{"compound": "PtBS3", "space_group": "No. 162", "method": "r²SCAN", "atomic volume [Å³ per atom]": 18}
{"compound": "ZnCoS2", "space_group": "No. 33", "method": "r2SCAN+rVV10", "atomic volume [Å³ per atom]": 19}
{"compound": "GdMg3Ag4", "space_group": "No. 229", "method": "r²SCAN", "atomic volume [Å³ per atom]": 20}
{"compound": "GdBiI6", "space_group": "R3", "method": "r2SCAN+rVV10", "atomic volume [Å³ per atom]": 43}
{"compound": "Cr2O3", "space_group": "C2/c", "method": "r2SCAN+U", "atomic volume [Å³ per atom]": 10, "expt.": "Cr2O3 (R-3c): volume = 9.64 Å³/atom (diffraction)"}
{"compound": "CsLaZnTe3", "space_group": "Cmcm", "method": "PBE", "atomic volume [Å³ per atom]": 41, "expt.": "volume = 37.97 Å³/atom (153 K, diffraction)"}
{"compound": "LaBC7", "space_group": "Ama2", "method": "PBE", "atomic volume [Å³ per atom]": 12}
{"compound": "Mg5Tl2", "space_group": "No. 72", "method": "r²SCAN", "atomic volume [Å³ per atom]": 23}
{"compound": "NiMn2TiO6", "space_group": "No. 146", "method": "r2SCAN+rVV10", "atomic volume [Å³ per atom]": 10}
{"compound": "tolbachite (CuCl2)", "space_group": "C2/m", "method": "r2SCAN+D4", "atomic volume [Å³ per atom]": 22, "expt.": "volume = 21.92 Å³/atom (diffraction)"}
{"compound": "Cs2SnSb2", "space_group": "No. 72", "method": "r2SCAN+rVV10", "atomic volume [Å³ per atom]": 46}
{"compound": "SO3", "space_group": "Pna21", "method": "r2SCAN+rVV10", "atomic volume [Å³ per atom]": 13, "expt.": "SO3 (P21/c): volume = 13.78 Å³/atom (diffraction)"}
{"compound": "Na2Pd2In3", "space_group": "No. 164", "system": "NM calculation", "method": "r2SCAN+rVV10", "atomic volume [Å³ per atom]": 24}
{"compound": "CrFeNi2", "space_group": "No. 131", "method": "r²SCAN", "atomic volume [Å³ per atom]": 11}
{"compound": "PbHfSe3", "space_group": "P21/m", "method": "r2SCAN+rVV10", "atomic volume [Å³ per atom]": 29}
{"compound": "TaRuP", "space_group": "P-62m", "system": "no spin", "method": "r²SCAN", "atomic volume [Å³ per atom]": 14}